YScTa₂O₈ in P2, no. 3 by GLLB-SC → calculated band gap 6.9 eV
ZrSnO₄ in C2, no. 5, +0.5% biaxial strain in the (001) plane by LAK (remark: doubtful) → directionally averaged hole effective mass (harmonic mean) 3.461 m0
Si₄GeC₂Sn in Pm, no. 6, Pm order with 57% unlike pairs by r2SCAN (remark: doubtful: it includes the strain energy of another functional's geometry) → total energy minus that of the Pm configuration in which 71% of pairs are unlike 39.86 meV/atom
AlPO4 in I-4, -0.75% biaxial strain in the (001) plane by PBEsol → atomic volume 15 Å³ per atom; vs observed: unstrained AlPO4 (I-4): volume 12.94 Å³/atom (diffraction)
ScInGa₂O₆ in R3, no. 146, +0.75% biaxial strain in the (0001) plane by r2SCAN (remark: doubtful) → directionally averaged hole effective mass (harmonic mean) 2.742 m0
InGaAl₂O₆ in R3, no. 146, -1.6% biaxial strain in the (0001) plane by PET-OMat-S (machine-learned potential) → energy difference ΔE with respect to the unstrained lattice 7.358 meV/atom, mean in-plane stress σ_∥ (positive = tensile) -7.361 GPa
cubic perovskite rubidium cobalt fluoride by SCAN (remark: doubtful: the average over energy may be far from the value at the Fermi level itself, and can even change the other way) → mean density of states in a window of roughly ±0.4 eV centred on E_F 0.771 states/eV per atom
L12 CoNi3 in Pm-3m by WC → net magnetic moment μ 0.9 μ_B/atom; vs observed: Co0.25Ni0.75 (alloy, Fm-3m): saturation moment per atom 0.89 μB
ReMoN₂O₂ in Pc, no. 7, at 2 GPa by CHGNet 0.3.0 (machine-learned potential) → atomic volume 11 Å³ per atom
In2Al2PAs3 in Cm, -2.4% uniaxial strain along [010], other dimensions held by PBEsol → energy difference ΔE with respect to the unstrained lattice 5.519 meV/atom, uniaxial stress (tension positive) -3.011 GPa
CuAl2-type chromium diantimonide in I4/mcm, no. 140, no spin by rSCAN (remark: doubtful: it includes the strain energy of another functional's geometry) → ΔE vs. ferromagnetic start 572.4 meV per Cr atom
Si₂CGe in R3m, no. 160, +1% biaxial strain in the (0001) plane by PET-OMat-S (machine-learned potential) → atomic volume 16 Å³ per atom
SiGe₁₁ in P3m1, no. 156, +1.5% uniaxial strain along [11-20], other dimensions held by r2SCAN → calculated band gap 0.0 eV
TeMoO₆ in P4mm, no. 99 by r2SCAN (remark: doubtful) → directionally averaged hole effective mass (harmonic mean) 1.440 m0
Cu₂CdHfO₄ in C2/m, no. 12 by PBE → unit-cell parameter a 11.84 Å, cell length b 3.308 Å, unit-cell parameter c 6.116 Å, crystal density 6.836 g/cm3, mean nearest-neighbour distance 1.933 Å, interaxial angle β in the conventional cell 102.1 deg
RuCoNi₂Al₅ in Pmm2, no. 25, at 16 GPa by PBEsol → calculated band gap 0.0 eV
SbBN₂ in P6̄m2, no. 187 by vdW-DF-C09 → calculated band gap 0.0 eV
WTiTe4, sheet by PBE (remark: doubtful) → work function φ 4.9 eV
8H-zinc sulfide, +1.5% uniaxial strain along [0001] by r2SCAN (remark: without LO-TO splitting) → highest phonon wavenumber at q = 0 (without LO–TO splitting) 337 cm⁻¹; vs observed: unstrained ZnS (F-43m): highest zone-centre phonon 277.5 cm⁻¹ (16 K, Raman scattering)
platinum by PBEsol → isotropic aggregate V_S 1.723 km/s, Debye temperature from elastic wave velocities 235.0 K; vs observed: transverse speed of sound 1730 m/s (293 K), Debye temperature 240 K (low-temperature value)
VPt2Si3 in Pmc21 by optB88-vdW (remark: doubtful: it includes the strain energy of another functional's geometry) → E_f -0.5 eV/atom
LaLuO3 in R-3c, at 16 GPa by PBEsol → atomic volume 13 Å³ per atom
Ti3V2CN4 in R-3m, -2.4% uniaxial strain along [11-20] by LDA → calculated band gap 0.0 eV
LaTa₃O₉ in C2/m, no. 12 by rev-vdW-DF2 (remark: doubtful) → directionally averaged hole effective mass (harmonic mean) 1.586 m0